Simulation summary

Calculations on Co6Al5Ga3 (space group Pm, monoclinic) (Pm order with 58% unlike pairs) with r2SCAN+rVV10 yield a density of states within about 0.4 eV of the Fermi level of 0.665 states/eV per atom.
With DFT-PBEsol, we obtain for Pb2Sc2O5 (space group C2/m, monoclinic) a formation energy of -2.41 eV per atom.
With DFT-PBEsol, we obtain for Cd5Hg2Te7 (space group R3m) (+1.5% biaxial strain in the (0001) plane) a volume of 34.9 Å³ per atom.
Calculations on HfNbS3Te (space group P3m1, trigonal) with revTPSS (remark: doubtful) yield a density of states within about 0.2 eV of the Fermi level of 0.551 states/eV per atom.
With SCAN, we obtain for Mo2IrO6 (space group P-3m1, trigonal) (at 5 GPa) (remark: not the ground state) a density of states within about 0.2 eV of the Fermi level of 0.175 states/eV per atom, a spin polarisation near the Fermi level of -18.60 % and a largest spin moment on one atom of 1.765 μB.
With DFT (LDA), we obtain for TaTiV2Pd12 (space group I4/mmm, tetragonal) a magnetic moment of 0.22 μB per atom.
Calculations on ZnTe (space group P6422) (at 8 GPa) with DFT-HSE06 yield a change in volume of -11.03 %.
In the lab, CuWO4 (P-1) at ambient pressure shows a volume of 11.10 Å³/atom (diffraction). Calculations on triclinic CuWO4 (space group P-1) (at 1.5 GPa) with DFT-r2SCAN yield a volume of 11.0 Å³ per atom.
With r2SCAN+D3(BJ), we obtain for MoGe2 (space group Pnma) a formation energy of -0.18 eV per atom.
With DFT-HSE06, we obtain for Cu3Tl2SeS (space group R3m, rhombohedral) a density of states within about 0.2 eV of the Fermi level of 0.185 states/eV per atom.
With DSH, we obtain for LiSr2AgP2 (space group Amm2, orthorhombic) a computed band gap of 1.23 eV.
With DFT-PBEsol, we obtain for GaBSb2 (space group P-4m2, tetragonal) a volume of 22.7 Å³ per atom.
Calculations on RbKCl2F12 (space group R-3, rhombohedral) (-2% biaxial strain in the (11-20) plane) with DFT-PBEsol yield a computed smallest direct gap of 3.283 eV.
Calculations on In2Al5GaTe4S4 (space group Cm, monoclinic) (+2.4% biaxial strain in the (100) plane) with HSE06+D3 yield a computed smallest direct gap of 0.914 eV, an energy relative to the unstrained cell of 8.891 meV/atom and a mean in-plane stress, positive in tension of 2.100 GPa.
With HISS+SOC, we obtain for GaAl3P3As (space group R3m, rhombohedral) (on the lattice of GaAl3P3Sb) a computed smallest direct gap of 2.321 eV and a hole mass (harmonic mean over directions) of 0.298 m_e.
Calculations on WTi3Se8 (space group P-6m2, hexagonal) with LAK yield a density of states within about 0.4 eV of the Fermi level of 0.329 states/eV per atom.
With DFT-r2SCAN, we obtain for Ba4AsS3 (space group Pm-3m) (+1.2% biaxial strain in the (111) plane) a density of states within about 0.2 eV of the Fermi level of 0.556 states/eV per atom, an energy relative to the unstrained cell of 1.767 meV/atom and a mean in-plane stress, positive in tension of 0.746 GPa.
Calculations on In7GaP2As6 (space group Pmm2, orthorhombic) (+2% biaxial strain in the (001) plane) with PET-OMat-S (machine-learned potential) yield a volume of 28.6 Å³ per atom.
With rVV10, we obtain for C10H7Sb3 (space group P-1, triclinic) (at 1.5 GPa) a volume of 13.5 Å³ per atom.
In the lab, unstrained SnS (orthorhombic, Pnma) shows a smallest direct gap of 1.3 eV (approximate). With DFT-HSE06, we obtain for α-tin monosulfide (-1.6% biaxial strain in the (001) plane) a computed smallest direct gap of 1.714 eV.
With optB88-vdW, we obtain for TiSSe (space group Cm, monoclinic) a density of states within about 0.2 eV of the Fermi level of 0.550 states/eV per atom.
With DFT-PBEsol, we obtain for Ta2TiGe (space group Cmcm, orthorhombic) an elastic Debye temperature of 285.5 K.
With PBEsol+DMFT, we obtain for Na3CrH6 (space group C2/m) (-1.5% biaxial strain in the (001) plane) a computed band gap of 2.87 eV.
Calculations on YbCo2O4 (space group P2/m, monoclinic) with DFT-r2SCAN (remark: 4f moments left out) yield a density of states within about 0.4 eV of the Fermi level of 0.565 states/eV per atom and a largest spin moment on one atom of 2.561 μB.
Calculations on Zr2Ir (space group I4/mcm) with DFT-r2SCAN yield a volume of 20.4 Å³ per atom.
With HSEsol, we obtain for Ta6AlGaP (space group P-6, hexagonal) a density of states within about 0.2 eV of the Fermi level of 0.342 states/eV per atom.
With rVV10, we obtain for Cu2MnGa (space group Fm-3m, cubic) a formation energy of 0.01 eV per atom.
Calculations on CoPtNi2Si4 (space group Amm2) (Amm2 order with 60% unlike pairs) with DFT-r2SCAN yield a density of 8.357 g/cm³, a mean distance to the nearest neighbour of 2.299 Å, a lattice constant a of 5.182 Å, a lattice constant b of 5.182 Å and a lattice constant c of 14.32 Å.
Calculations on Ti5IrGa2 (space group I4/mmm, tetragonal) with DFT-PBEsol yield a density of states within about 0.2 eV of the Fermi level of 0.664 states/eV per atom, a shear modulus (Hill average) of 68.68 GPa, a Young's modulus (Hill average) of 179.2 GPa, an elastic constant C11 of 261.2 GPa, an elastic constant C12 of 95.71 GPa and an elastic constant C13 of 121.4 GPa.
With DFT (LDA), we obtain for C12H8AgN5O3 (space group C2, monoclinic) an electron effective mass of 2.51 electron masses.
Calculations on FeCo2Pt4Ni (space group P2/m, monoclinic) (-0.5% biaxial strain in the (100) plane) with DFT-r2SCAN yield a density of states within about 0.2 eV of the Fermi level of 0.761 states/eV per atom, a spin polarisation near the Fermi level of -61.15 % and a largest spin moment on one atom of 3.238 μB.
Calculations on Ta4Fe3 (space group P6/mmm, hexagonal) with DFT-PBEsol yield a volume of 14.5 Å³ per atom.